Calculated properties

DFT (r2SCAN) run on BiO6SbSr in P-31c, No. 163 finished: V_zz at the O nucleus = -9.56 ×10²¹ V/m², EFG asymmetry (O) = 0.86, magnitude of the O quadrupole coupling constant = 5.91 MHz, highest pure quadrupole resonance frequency of oxygen = 1.60 MHz
DFT (r2SCAN) run on Cr4MoV3 in Pmmm, No. 47 finished: log-log slope of magnetic moment versus volume = 4.60, modulus of hydrostatic compression = 149 GPa
r2SCAN+rVV10 run on AgTe2Y in P3m1, No. 156 finished: bulk modulus B_0 = 49 GPa
DFT (r2SCAN) run on GaNSbY4 in Cmcm, No. 63 finished: magnetization = 0.041 T, spin polarisation P(E_F) = 30 %
DFT (r2SCAN) run on O12P2STi2 in Cc, No. 9 finished: E_hull = 0.0 meV/atom, E_coh per atom = 5.65 eV atom⁻¹, volumetric mass density = 2.77 g/cc
DFT (r2SCAN) run on GeRh2Zn in Fm-3m, No. 225 finished: dip position in the reflection spectrum = 690 nm, dip reflectivity R_dip = 45 %
DFT (r2SCAN) run on Au2LaZn6 in P4/mmm, No. 123 finished: mean atoms-in-molecules (AIM) charge on La = 1.71 e, mean atoms-in-molecules (AIM) charge on Au = -1.08 e, mean atoms-in-molecules (AIM) charge on Zn = 0.08 e
hybrid DFT (HSE06) run on NbSeTe in R3m, No. 160 finished: maximum absolute local magnetic moment on Nb (atomic-sphere integration) = 0.60 μB
DFT (r2SCAN) run on S5SiY2 in P21/c, No. 14 finished: average QTAIM atomic volume of Y = 14.8 Å^3, average QTAIM atomic volume of Si = 5.5 Å^3, average QTAIM atomic volume of S = 26.8 Å^3
r2SCAN+rVV10 run on Ge2Rb2Se5 in C2/c, No. 15 finished: m_e* (4° from [100]) = 0.36 m_e, effective electron mass in the b direction = 0.37 m_e, effective mass of electrons at an angle of 4° to the normal of the ab plane = 0.80 m_e
DFT (r2SCAN) run on GaLa5Ni2 in I4/mcm, No. 140 finished: orbital-resolved DOS at E_F for La 5d (eV⁻¹ per La atom) = 0.70, orbital-resolved DOS at E_F for La 4f (eV⁻¹ per La atom) = 0.075, orbital-resolved DOS at E_F for Ni 3d (eV⁻¹ per Ni atom) = 0.24, orbital-resolved DOS at E_F for Ga 4s (eV⁻¹ per Ga atom) = 0.024, orbital-resolved DOS at E_F for Ga 4p (eV⁻¹ per Ga atom) = 0.42
r2SCAN+rVV10 run on Mn12Rb7Sb12 in C2/m, No. 12 finished: volume = 30.2 Å³/atom [expt.: volume 30.92 Å³/atom (173 K, diffraction)]
r2SCAN+rVV10 run on EuYAgTe3 in Cmcm finished: size of the spin moment per europium atom with spin-orbit interaction included = 6.89 μB, total spin magnetic moment with spin-orbit coupling = 6.98 μB per formula unit
DFT (r2SCAN) run on Al6CrZr in P4/mmm, No. 123 finished: volume = 16.1 Å³/atom
DFT (r2SCAN) run on Mg5Pd3 in I4/mcm finished: hyperbolic spectral bandwidth Δ(ħω) = 0.00 eV, average interband ε₂ between 800 and 2500 nm = 37
DFT (r2SCAN) run on Au3Ca3Cu in C2/m, No. 12 finished: calculated fundamental gap including spin–orbit effects = 0.00 eV
DFT (r2SCAN) run on MgSi4Sr2Zn3 in P-4m2, No. 115 finished: absorption cross section per unit volume of a small sphere in water from 400 to 700 nm = 10 μm²/μm³, absorption cross section per unit volume of a small sphere in water from 700 to 1350 nm = 7.3 μm²/μm³
DFT (r2SCAN) run on Co3Hf7 in P63mc, No. 186 finished: ΔH_f = -0.18 eV atom⁻¹
DFT (r2SCAN) run on HfMn4Pt15 in P4/mmm finished: worst-axis resistivity scaling figure of merit ρ_0 × λ = 15.2 ×10⁻¹⁶ Ω m², spin polarisation of the current = 11 %
DFT (r2SCAN) run on O6OsRbU in Imma, No. 74 finished: number of electrons in occupied 5d states per Os atom = 5.2, centroid of the occupied Os 5d PDOS (E_VBM = 0) = -4.62 eV, number of electrons in occupied 2p states per O atom = 4.7, centroid of the occupied O 2p PDOS (E_VBM = 0) = -3.84 eV
DFT (r2SCAN) run on Ba5Cu2In in I4/mcm, No. 140 finished: worst-axis resistivity scaling figure of merit ρ_0 × λ = 51.2 ×10⁻¹⁶ Ω m²
r2SCAN+U run on DyFeO3 in Pnma finished: net magnetic moment excluding 4f moments = 0.00 μB per formula unit
DFT (r2SCAN) run on NdP2Ru2 in I4/mmm, No. 139 finished: absorption cross section per unit volume of a small sphere in water from 400 to 700 nm = 16 μm²/μm³, absorption cross section per unit volume of a small sphere in water from 700 to 1350 nm = 7.2 μm²/μm³
r2SCAN+rVV10 run on C5H6O4 in P-1, No. 2 finished: calculated electronic band gap = 4.12 eV